Simulation summary

trigonal CrO<sub>6</sub>TeY in P-31c, #163 was studied in DFT-r2SCAN, where its compression modulus equals 162 GPa. Within r2SCAN+rVV10, monoclinic F<sub>8</sub>Ge<sub>2</sub>Sn in P2<sub>1</sub>/c, #14 is found to have a compression modulus of 32 GPa. grossular (Al<sub>2</sub>Ca<sub>3</sub>O<sub>12</sub>Si<sub>3</sub>) was studied in DFT-HSE06, where its calculated electronic band gap equals 7.06 eV. PdAl2 in Fm-3m was studied in DFT-r2SCAN, where its calculated electronic band gap equals 0.00 eV. orthorhombic Cu<sub>2</sub>S<sub>3</sub>Si in Cmc2<sub>1</sub>, #36 was studied in DFT-HSE06, where its calculated minimum direct energy gap equals 2.64 eV. In the lab, Cu2S3Si (Cc) shows a band gap of 2.56 eV (powder). Within r2SCAN+rVV10, tetragonal KLaOSb<sub>2</sub>Zn<sub>2</sub> in P4/nmm, #129 is found to have a volume per atom of 23.7 A^3/atom. Within r2SCAN+rVV10, Ga2Ge2SeS in R3m is found to have a net magnetic moment μ of 0.00 μB/atom. monoclinic Li<sub>2</sub>Mg<sub>3</sub>O<sub>6</sub>Zr in C2/m, #12 was studied in an optimally tuned hybrid (PBE-based), where its short-range HFX fraction α<sub>SR</sub> (tuned) equals 30.5 % and its WF spread Ω for the orbital used to tune the hybrid equals 0.97 Å². tetragonal H<sub>2</sub>STa<sub>4</sub>Zr in P4/nmm, #129 was studied in DFT-r2SCAN, where its net magnetic moment μ equals 0.00 μB/atom. The (11-1) surface of CaNiGe2O6 in C2/c was studied in r2SCAN+U, where its surface energy equals 1.13 J m⁻². Within the study of doping limits (r2SCAN+rVV10, against HSE06's band edges), tetragonal GaGe<sub>4</sub>In<sub>3</sub>Na<sub>4</sub>Se<sub>16</sub> in P-4, #81 is found to have a p-type doping limit above the VBM of 1.04 eV. tetragonal AgHf<sub>2</sub>Te(001) in P4/nmm, #129 (slab: large) was studied in DFT-r2SCAN, where its r²SCAN adsorption energy of Cl equals -0.18 eV. The point defect Br<sub>Se</sub> in monoclinic AgInSe<sub>3</sub>Zn in Cm, #8 was studied in derived from HSE06, and from a hydrogen-like model (on r2SCAN+rVV10's band mass), and from the study of a defect (r2SCAN+rVV10, against HSE06's band edges), where its defect formation energy of the ionised donor at the conduction band edge equals 1.00 eV. Within DFT-HSE06, orthorhombic I<sub>3</sub>NaSn in Pnma, #62 is found to have a formation enthalpy of -0.85 eV/atom. Within DFT-PBEsol, orthorhombic CaGeO<sub>4</sub>Pb in Pnma, #62 is found to have a modulus of rigidity of 29 GPa and a modulus of elasticity of 76 GPa. rhombohedral GaInS<sub>3</sub> in R3m, #160 was studied in r2SCAN+rVV10, where its E<sub>exf</sub> per unit area equals 21.9 meV Å⁻². Within r2SCAN+rVV10, orthorhombic I<sub>3</sub>OPa in Pnma, #62 is found to have a formation enthalpy of -1.89 eV/atom. Within DFT-HSE06, monoclinic Al<sub>9</sub>HO<sub>26</sub>Te<sub>4</sub> in Cm, #8 is found to have a calculated electronic band gap of 4.12 eV. The point defect H<sub>i</sub> in rhombohedral Li<sub>3</sub>O<sub>3</sub>Sc in R-3, #148 was studied in the study of a defect in HSE06 (on r2SCAN+rVV10's structures), where its HSE06 donor ionisation energy of interstitial hydrogen (level below E<sub>C</sub>) equals 2.13 eV, its HSE06 defect acceptor level above the VBM equals 4.35 eV and its ionisation energy of the defect's deepest level with respect to the nearer band edge (HSE06) equals 2.13 eV. The (110) surface of CaAl2O4 in Cmcm was studied in DFT-r2SCAN, where its CH<sub>4</sub> adsorption energy ΔE<sub>ads</sub> in the molecular state from r2SCAN equals -0.22 eV. Within QSGW with the vertex, triclinic LaLiMo<sub>6</sub>S<sub>2</sub>Se<sub>6</sub> in P1, #1 is found to have an E<sub>g</sub> (QSGW with vertex corrections) of 1.34 eV and a smallest direct gap in vertex-corrected quasiparticle self-consistent GW of 1.56 eV. rhombohedral AlBe<sub>4</sub>CuO<sub>6</sub> in R-3m, #166 was studied in r2SCAN+U, where its mass density equals 3.94 g/cm^3 and its formation energy ΔE<sub>cp</sub> relative to the most competing phases equals 6 meV atom⁻¹. Within DFT-r2SCAN, ZrPtAu in I4mm is found to have a net magnetic moment μ of 0.00 μB/atom. Within DFT-r2SCAN, Y2ThO4ClF in P-3m1 is found to have a modulus of rigidity of 36 GPa and a modulus of elasticity of 91 GPa.